| formula | space group | system | method | volume [Å³ per atom] | experimental value |
|---|---|---|---|---|---|
| orthorhombic WCu<sub>3</sub>Al<sub>4</sub> | Cmmm | - | r2SCAN+SOC | 13.5 | - |
| tetragonal NbNiRhAl<sub>3</sub> | I4/mmm | - | r2SCAN-L | 14.0 | - |
| orthorhombic MgZnTe<sub>2</sub> | Pmc2<sub>1</sub> | +1.2% (100) biaxial strain | vdW-DF-C09 | 31.8 | - |
| Y2AuCuGe2 | P3m1 | - | vdW-DF3-opt2 | 19.6 | - |
| orthorhombic CaFeOS | Cmc2<sub>1</sub> | - | PBEsol | 15.8 | CaFeOS (P63mc): volume 17.29 Å³/atom (293 K, diffraction) |
| hafnon (hafnium orthosilicate) | - | - | LDA | 10.5 | volume 10.73 Å³/atom (diffraction) |
| orthorhombic MnPtNi<sub>4</sub> | Cmmm | - | HSE06 | 12.6 | - |
| Ba2SrTeO6 | R-3 | - | PET-OMAD-S (machine-learned potential) | 16.1 | - |